First-principles data

tetragonal MgIrZn2 (space group I-4m2)
functional: r2SCAN-L
electronic density of states near the Fermi level (within about 0.2 eV): 0.363 states/eV per atom
mean Fermi velocity ⟨vF⟩: 6.544 10⁵ m/s

tetragonal YScIn2N4 (space group I4/mmm), at 16 GPa
functional: DFT (r2SCAN)
atomic volume: 12.0 Å³/atom

Y4Au3Li (space group P4/mmm)
functional: HSE12s
atomic volume: 23.9 Å³/atom

dehydroxylated pyrophyllite (Al2Si4O11) (space group P-1), (001) biaxial strain, ε = +1.5%
functional: rVV10
minimum optical phonon frequency ω_min at the Γ point (imaginary modes negative): 89.73 cm-1

CoRhAg2Te8 (space group C2/m)
functional: MS1
atomic volume: 25.5 Å³/atom

tetragonal MgNbRh2 (space group P4/mmm)
functional: DFT (PBEsol)
electronic density of states near the Fermi level (within about 0.2 eV): 0.874 states/eV per atom
mean Fermi velocity ⟨vF⟩: 3.784 10⁵ m/s
Hill shear modulus: 51.14 GPa
Hill-averaged Young's modulus: 137.5 GPa
second-order elastic constant C11: 188.4 GPa
second-order elastic constant C12: 120.8 GPa

cubic HfRuCoAl (space group F-43m)
functional: hybrid DFT (HSE06)
polycrystalline longitudinal sound velocity: 6.002 km/s
S-wave velocity of the polycrystalline material: 3.539 km/s
elastic Debye temperature θD: 481.9 K

monoclinic InAuI2 (space group C2/m)
functional: DFT (r2SCAN)
density: 5.823 g/cm3
mean nearest-neighbour (NN) spacing: 2.684 Å
lattice parameter along the a axis: 10.66 Å
lattice parameter b: 6.159 Å
c lattice constant: 5.882 Å
β angle of the conventional unit cell: 123.3 °

stannite Cu2CdSnS4 (space group I-42m), +3.6% uniaxial strain along [100]
functional: PET-MAD-S 1.6 (machine-learned potential)
minimum optical phonon frequency ω_min at the Γ point (imaginary modes negative): 58.39 cm-1

hexagonal Pd6InSb (space group P-6m2)
functional: DFT (PBEsol)
atomic volume: 15.7 Å³/atom

rock salt CaO, -3% equibiaxial strain in (111), other strain components zero
functional: TPSS
computed direct gap Eg,dir: 4.102 eV
experiment: unstrained CaO (Fm-3m): smallest direct gap 7.08 eV (assigned to Γ though others put the least direct gap at X, at an unstated temperature)

trigonal GaAlWO6 (space group P-31c)
functional: DFT (PBEsol)
minimum optical phonon frequency ω_min at the Γ point (imaginary modes negative): 110.8 cm-1
average electronic part of the relative permittivity: 5.307
polarization-averaged long-wavelength refractive index: 2.304
birefringence Δn (ne − no): -0.147